Simulation summary

Crystal; Symmetry; Case; lab value; Method; Result
Ni4SiGe3; Pm; -1% isotropic strain within the (001) plane; -; r2SCAN meta-GGA; "lattice constant a 5.231 Å; lattice constant b 3.366 Å; lattice constant c 5.825 Å; density 7.785 g/cm³; mean distance to the nearest neighbour 2.304 Å; shortest distance from Ni to its first shell of neighbours 2.254 Å"
Nb2W3; Fmmm; -; -; GGA-PBEsol; "lattice constant a 3.190 Å; lattice constant b 4.502 Å; lattice constant c 22.68 Å; density 15.03 g/cm³; mean distance to the nearest neighbour 2.737 Å; shortest distance from W to its first shell of neighbours 2.704 Å"
K6TiCrO7; Pc; -; -; PBE+U; "lattice constant a 6.635 Å; lattice constant b 9.297 Å; lattice constant c 11.42 Å; β of the conventional cell 123.5 °"
tetragonal AgI; P4/nmm; +1.5% biaxial strain in the (001) plane; unstrained AgI (iodargyrite, P63mc): density 5.683 g/cm³ (X-ray); PBE+D3(BJ); "lattice constant a 4.457 Å; lattice constant c 6.109 Å; density 6.425 g/cm³; mean distance to the nearest neighbour 2.893 Å; shortest distance from I to its first shell of neighbours 2.893 Å; longest distance from I to its first shell of neighbours 2.893 Å"
calcite-type gallium borate; R-3c; -; a = 4.566, c = 14.176 Å (single crystal, 100 K, single-crystal X-ray diffraction); GGA-PBEsol; "lattice constant a 4.590 Å; lattice constant c 14.17 Å; density 4.952 g/cm³; mean distance to the nearest neighbour 1.505 Å; shortest distance from Ga to its first shell of neighbours 1.996 Å; longest distance from Ga to its first shell of neighbours 1.996 Å"
Mg2CdZn3O6; Cm; -; -; r2SCAN meta-GGA; "lattice constant a 12.01 Å; lattice constant b 3.303 Å; lattice constant c 7.790 Å; density 5.027 g/cm³; mean distance to the nearest neighbour 1.983 Å; β of the conventional cell 104.4 °"
Ni6TlAlN2; P4/mmm; +2.25% biaxial strain in the (001) plane; -; GGA-PBEsol; "lattice constant a 3.867 Å; lattice constant c 7.448 Å; density 9.116 g/cm³; mean distance to the nearest neighbour 2.051 Å; shortest distance from Al to its first shell of neighbours 2.575 Å; longest distance from Al to its first shell of neighbours 2.735 Å"
Sc2Al3B3N8; Pm; at 4 GPa; -; r2SCAN meta-GGA; "lattice constant a 5.417 Å; lattice constant b 2.982 Å; lattice constant c 9.237 Å; density 3.510 g/cm³; mean distance to the nearest neighbour 1.712 Å; shortest distance from Sc to its first shell of neighbours 1.995 Å"
ZrSiC2; P6_3mc; -; -; GGA-PBE; "lattice constant a 3.374 Å; lattice constant c 10.93 Å; density 4.417 g/cm³; mean distance to the nearest neighbour 1.962 Å"
Cu2SeTe; P-6m2; +0.8% uniaxial strain along [0001]; -; GGA-PBEsol; "lattice constant a 3.986 Å; lattice constant c 5.267 Å; density 7.644 g/cm³; mean distance to the nearest neighbour 2.593 Å; shortest distance from Te to its first shell of neighbours 2.676 Å; longest distance from Te to its first shell of neighbours 2.676 Å"
O3-type NaCrS2; R-3m; -1% biaxial strain in the (0001) plane; "unstrained NaCrS2 (F5_1 type, R-3m): a = 3.53, c = 19.57 Å; unstrained NaCrS2 (caswellsilverite, R-3m): density 3.3 g/cm³ (calculated from cell, X-ray)"; GGA-PBEsol; "lattice constant a 3.501 Å; lattice constant c 19.39 Å; density 3.366 g/cm³; mean distance to the nearest neighbour 2.496 Å; shortest distance from Cr to its first shell of neighbours 2.391 Å; longest distance from Cr to its first shell of neighbours 2.391 Å"
PdAu4Cu3Sn4; C2/m; ε_[010] = +1.6%, uniaxial; -; GGA-PBE; "lattice constant a 5.843 Å; lattice constant b 13.40 Å; lattice constant c 5.840 Å; density 11.35 g/cm³; mean distance to the nearest neighbour 2.744 Å; shortest distance from Cu to its first shell of neighbours 2.686 Å"
Eu4CoIn; F-43m; -; -; PBE+U; lattice constant a 14.57 Å
CoPt2Ni; P3m1; +1.5% isotropic strain within the (0001) plane; -; GGA-PBEsol; "lattice constant a 2.704 Å; lattice constant c 8.406 Å; density 15.84 g/cm³; mean distance to the nearest neighbour 2.501 Å; shortest distance from Pt to its first shell of neighbours 2.587 Å; longest distance from Pt to its first shell of neighbours 2.880 Å"
Rh; Fm-3m; at 2.5 GPa; "Rh (cubic, Fm-3m) at ambient pressure: density 12.5 g/cm³; Rh (fcc, Fm-3m) at ambient pressure: a = 3.79 Å"; GGA-PBEsol; "lattice constant a 3.769 Å; density 12.77 g/cm³; mean distance to the nearest neighbour 2.665 Å; shortest distance from Rh to its first shell of neighbours 2.665 Å; longest distance from Rh to its first shell of neighbours 2.665 Å; change in volume -0.826 %"
ScIn2AlN4; C2/m; -; -; r2SCAN meta-GGA; "lattice constant a 10.51 Å; lattice constant b 3.175 Å; lattice constant c 5.505 Å; density 6.567 g/cm³; mean distance to the nearest neighbour 2.178 Å; β of the conventional cell 100.1 °"